Computed values

[B3LYP] orthorhombic FeErO3: formation energy = -2.87 eV per atom [experiment: formation enthalpy = -1397 kJ/mol (compiled experimental thermochemistry)]
[AM05] Zn3In2S6 (P3m1): lattice constant a = 3.859 Å, lattice constant c = 18.177 Å [experiment: a = 3.87, c = 18.9 Å (X-ray diffraction)]
[LAK] MgCu2-type Fe2Zr: net magnetic moment = 1.29 μB per atom [experiment: saturation moment per atom = 1.07 μB (C15, 4.2 K)]
[SCAN] SrTa2O6 (Pnma): formation energy = -3.27 eV per atom
[G₀W₀@r2SCAN] B3 BeS, structure from r2SCAN relaxation: calculated least direct gap = 7.66 eV
[OFR2] CsCl-type GaRh: lattice constant a = 2.996 Å [experiment: a = 3.01 Å (CsCl type)]
[DFT (PBE)] fluorite CaF2 (remark: of the electrons alone, at long wavelengths): refractive index = 1.50, birefringence = 0.000 [experiment: refractive index = 1.42 (approximate, infrared); CaF2 (Fm-3m): size of the birefringence = 0.0025 (evaporated film, from columnar microstructure, optic axis normal to film)]
[PBE+D3] cristobalite-type BPO4 (#82): electronic permittivity = 2.65 [experiment: electronic permittivity = 2.7 (tetragonal I-4, single crystal, in the basal plane, 300 K, FTIR reflectivity)]
[DFT-LDA] coulsonite (V2FeO4): volume = 9.6 Å³ per atom [experiment: volume = 10.79 Å³/atom (diffraction)]
[PBE+U] Na2MnGe2Se6 (I4/mcm): lattice constant a = 7.980 Å, lattice constant c = 19.438 Å [experiment: a = 7.772, c = 19.077 Å (153 K, diffraction)]
[optB88-vdW] NaCl-type NaBr: bulk modulus = 23 GPa [experiment: bulk modulus = 19.9 GPa (298 K)]
[B3LYP] orthorhombic Fe2BaSe3 (#62): formation energy = -1.19 eV per atom
[r2SCANh] EuF2 (Fm-3m): net magnetic moment = 2.33 μB per atom
[r2SCANh] monazite CePO4: calculated band gap = 2.97 eV
[HSE06 hybrid DFT] orthorhombic Ga2EuSe4 (#70): formation energy = -1.20 eV per atom
[DFT (PBE)] NaCeP2Se6 (P21/c): net magnetic moment = 0.10 μB per atom
[r2SCAN, at 300 K with vibrations] rock-salt EuO: volume = 16.3 Å³ per atom [experiment: volume = 17.01 Å³/atom (diffraction)]
[PBE+D3] bixbyite-type Tm2S3: lattice constant a = 12.409 Å [experiment: a = 12.449 Å (θ, Mn2O3 type)]
[PBE+D3] scheelite-type NaIO4 (#88): volume = 14.2 Å³ per atom [experiment: volume = 14.18 Å³/atom (diffraction)]
[HSE06+D3] diopside (MgCaSi2O6): elastic constant C33 = 286 GPa, elastic constant C44 = 85.5 GPa, elastic constant C66 = 82.0 GPa
[r2SCANh] rhombohedral AsI3 (#148): formation energy = -0.21 eV per atom [experiment: formation enthalpy = -58.2 kJ/mol (D0_5, trigonal, 298 K)]
[vdW-DF3-opt2] BiTaO4 (Pnna): calculated least direct gap = 3.01 eV [experiment: BiTaO4 (P-1): band gap = 3.06 eV (powder, UV-vis diffuse reflectance)]
[PBE+U] K2CrO4 (Pnma): lattice constant a = 7.770 Å, lattice constant b = 6.072 Å, lattice constant c = 10.561 Å [experiment: a = 5.92 Å (oP28, on the paper's own axes)]
[B3LYP] rhombohedral BaLiB9O15 (#167), structure from r2SCAN relaxation: calculated least direct gap = 7.68 eV
[optB88-vdW] cubic Cs (#225): longitudinal speed of sound = 1.26 km/s, transverse speed of sound = 0.608 km/s, Debye temperature = 41.1 K [experiment: Cs (Im-3m): longitudinal speed of sound = 1090 m/s (295 K), transverse speed of sound = 590 m/s (295 K), Debye temperature = 40 K (low temperature)]
[HSE06 hybrid DFT] kotoite (Mg3B2O6) (remark: of the electrons alone, at long wavelengths): refractive index = 1.64, birefringence = 0.0204 [experiment: refractive index = 1.6748 (at 589 nm, greatest principal value, 298 K)]
[AM05] pyrite-type OsS2: lattice constant a = 5.591 Å [experiment: a = 5.619 Å (cubic)]
[r2SCAN meta-GGA] Rh2S3 (Pbcn): lattice constant a = 8.513 Å, lattice constant b = 6.005 Å, lattice constant c = 6.163 Å [experiment: a = 8.462, b = 5.985, c = 6.138 Å (diffraction, on the paper's own axes)]
[DFT-LDA] vacancy-ordered double perovskite SnRb2Br6: formation energy = -1.21 eV per atom
[revPBE] PtHg2 (P4/mmm): longitudinal speed of sound = 2.77 km/s, transverse speed of sound = 1.31 km/s, Debye temperature = 149 K [experiment: Debye temperature = 167 K (tetragonal, from recoil-free fraction, two-phase HgPt + Hg2Pt sample, 199Hg Mössbauer spectroscopy)]
[revPBE+D3] scheelite-type WSrO4: volume = 14.9 Å³ per atom
[B3LYP] galenobismutite (Bi2PbS4) (remark: it relaxed far from the starting structure): calculated band gap = 2.08 eV